DFT results

Y3Pt2Ni in P4/mmm was studied in SevenNet-0 (machine-learned potential), where its Hill shear modulus equals 24.16 GPa, its VRH Young's modulus equals 67.07 GPa, its elastic stiffness coefficient c<sub>11</sub> equals 132.7 GPa, its elastic stiffness coefficient c<sub>12</sub> equals 84.68 GPa, its elastic stiffness coefficient c<sub>13</sub> equals 84.06 GPa and its elastic stiffness coefficient c<sub>33</sub> equals 128.5 GPa. Gallium at the aluminum position (GaAl) in monoclinic AlH<sub>6</sub>IO<sub>4</sub> in No. 15 (1/4 substitution) was studied in DD-r2SCANH, where its calculated max. energy gap near E<sub>F</sub> equals 7.189 eV and its calculated highest occupied to lowest unoccupied eigenvalue gap equals 7.189 eV. monoclinic Ag<sub>2</sub>SSe<sub>2</sub> in No. 12 was studied in r²SCAN, where its heat of formation equals -0.03 eV per atom. Within LAK, cubic indium bismuth antimonide (In<sub>4</sub>Bi<sub>3</sub>Sb) in No. 215 (remark: doubtful: it includes the strain energy of another functional's geometry) is found to have an energy relative to the composition-weighted average of InSb and InBi in their F-43m forms of 4.175 meV per atom. A neutral Al vacancy (site 2 of 2) in ScIn2Al2N5 in Cm (30-atom cell, from the pure elements) was studied in DFT-LDA (remark: doubtful: it includes the strain energy of another functional's geometry), where its defect formation energy equals 7.22 eV. The (11-20) surface plane of trigonal AsAu<sub>2</sub>Ca<sub>2</sub>Sb in No. 156 (6.8 Å slab) was studied in GGA-PBEsol, where its calculated electronic band gap equals 1.07 eV. The (100) surface of Pt2Pd4In in C2/m (8.6 Å film) was studied in PET-MAD-S 1.6 (machine-learned potential), where its E<sub>surf</sub> equals 1.93 J m-2. monoclinic Ag<sub>2</sub>HgS<sub>2</sub>Se<sub>2</sub>Sn in No. 5 was studied in MS0, where its calculated highest occupied to lowest unoccupied eigenvalue gap equals 0.054 eV. The (001) surface plane of monoclinic tantalum niobium nitride (TaNbN) in No. 11 (10.8 Å slab) was studied in HSE (remark: doubtful: it includes the strain energy of another functional's geometry), where its E<sub>surf</sub> equals 3.20 J m-2. cubic yttrium neptunium antimonide (Y<sub>3</sub>NpSb<sub>4</sub>) in No. 221 was studied in PET-OMat-S (machine-learned potential), where its Hill shear modulus equals 31.19 GPa, its VRH Young's modulus equals 79.02 GPa, its highest Gamma-point phonon wavenumber of the calculated cell equals 158.2 cm^-1, its energy relative to the composition-weighted average of NpSb and YSb in their Fm-3m forms equals 3.604 meV per atom, its Poisson's ratio (Hill) equals 0.267 and its v<sub>L</sub> (polycrystal) equals 3.791 km s⁻¹. A neutral tantalum vacancy defect (VTa) (site 1 of 3) in hexagonal CN<sub>4</sub>Ta<sub>5</sub> in No. 187 (40 atoms/cell) was studied in TPSS, where its N(E) within ~0.4 eV of E<sub>F</sub> equals 0.266 states/eV per atom. Within BEEF-vdW, orthorhombic Ba<sub>3</sub>Sr<sub>2</sub>Pd intermetallic in No. 71 is found to have a N(E) within ~0.4 eV of E<sub>F</sub> of 1.094 states/eV per atom. Indium at the iron position (InFe) (next to 4 Fe and 4 Ga) in D03 Fe<sub>3</sub>Ga in No. 225 (1/24 substitution) was studied in r2SCAN+rVV10, where its N(E) within ~0.4 eV of E<sub>F</sub> equals 0.667 states/eV per atom, its DOS spin polarization near E<sub>F</sub> equals -49.98 %, its net magnetic moment of the simulation cell (spin only) equals 57.98 μ_B and its highest spin magnetic moment among all atomic sites equals 2.702 μ_B. Within GGA-PBEsol, a neutral silicon antisite on the platinum site (SiPt) in orthorhombic europium platinum silicide (EuPt<sub>2</sub>Si<sub>2</sub>) in No. 69 (30 atoms/cell) (remark: doubtful: the average over energy may be far from the value at the Fermi level itself, and can even change the other way) is found to have a N(E) within ~0.4 eV of E<sub>F</sub> of 1.427 states/eV per atom. Within MACE-MPA-0 (machine-learned potential), monoclinic La<sub>2</sub>Pt<sub>2</sub>NiPd<sub>7</sub> intermetallic in No. 12 is found to have a bulk modulus B of 128 GPa. tetragonal TaRh<sub>2</sub>Al intermetallic in No. 123 was studied in GGA-PBEsol (remark: without LO-TO splitting), where its ω<sub>max</sub>(Γ) equals 339 cm^-1. A neutral Fe vacancy (next to 8 Fe) in TiFe7 in Im-3m (32-atom cell) was studied in mBEEF (remark: doubtful), where its N(E) within ~0.4 eV of E<sub>F</sub> equals 0.728 states/eV per atom, its DOS spin polarization near E<sub>F</sub> equals -46.91 %, its net magnetic moment of the simulation cell (spin only) equals 60.82 μ_B and its highest spin magnetic moment among all atomic sites equals 2.721 μ_B. Within GGA-PBEsol, RhInNa2Se4 in P2/m is found to have a cell volume per atom of 22.0 A^3/atom. Platinum at the copper position (PtCu) in tetragonal Ti<sub>3</sub>Cu<sub>2</sub>Al intermetallic in No. 123 (1/8 substitution) was studied in DFT-LDA (remark: doubtful: it includes the strain energy of another functional's geometry), where its energy of substitution equals -1.75 eV. The (110) surface of VTc in Pm-3m (4.2 Å film) was studied in HSE12s (remark: doubtful: it includes the strain energy of another functional's geometry), where its E<sub>surf</sub> equals 3.35 J m-2. The (100) surface plane of tetragonal BaGe<sub>2</sub>PdSi in No. 107 (6.8 Å slab) was studied in r²SCAN, where its E<sub>surf</sub> equals 0.78 J m-2. The (10-10) surface of Cu2Si in P-62m (15.9 Å film) was studied in r²SCAN, where its E<sub>surf</sub> equals 1.21 J m-2. cubic NaNbRhIn intermetallic in No. 216 was studied in TM, where its calculated electronic band gap equals 0.64 eV. Within r²SCAN, Ga substituting for Zn in LaPt2Zn2 in I4/mmm (25% Ga) (remark: doubtful) is found to have a lattice constant c of 11.71 angstrom. Within HSE, hafnium at the tungsten position (HfW) in monoclinic tungsten aluminum oxide (WAlO<sub>4</sub>) in No. 12 (1/8 substitution) is found to have an energy of substitution of -3.55 eV. Within HSE, Li substituting for Cu in Pd2CuAs in Fm-3m (1 in 8) is found to have a N(E) within ~0.4 eV of E<sub>F</sub> of 0.322 states/eV per atom. rhombohedral Al<sub>4</sub>As<sub>3</sub>GaP<sub>2</sub> in No. 160 was studied in DFT-LDA, where its calculated max. energy gap near E<sub>F</sub> equals 1.170 eV and its calculated highest occupied to lowest unoccupied eigenvalue gap equals 1.170 eV. The (100) surface plane of tetragonal CSi<sub>7</sub> in No. 121 (5.2 Å slab) was studied in HSE, where its VBM depth below vacuum equals 4.54 eV. Within GGA-PBEsol, tin at the niobium position (SnNb) in a sheet of palladium niobium telluride (PdNb<sub>2</sub>Te<sub>6</sub>) (1/6 substitution) is found to have an energy of substitution of 2.33 eV. monoclinic Cl<sub>4</sub>GeMn in No. 12 was studied in r2SCAN+rVV10, where its a-axis lattice constant equals 11.79 angstrom, its b-axis lattice constant equals 3.751 angstrom, its lattice constant c equals 6.615 angstrom, its density equals 3.114 g/cm3, its mean distance to the closest neighbouring atom equals 2.559 angstrom and its lattice angle β of the conventional cell equals 100.9 °. Within r²SCAN, orthorhombic scandium orthophosphate (ScPO<sub>4</sub>) in No. 63 is found to have a cell volume per atom of 11.8 A^3/atom. Measurements on ScPO4 (I41/amd) find a volume of 10.43 Å³/atom (diffraction). Within DFT-LDA, a neutral Ba vacancy in BaCaMgAu2 in I-4m2 (25-atom cell) is found to have a N(E) within ~0.4 eV of E<sub>F</sub> of 0.580 states/eV per atom.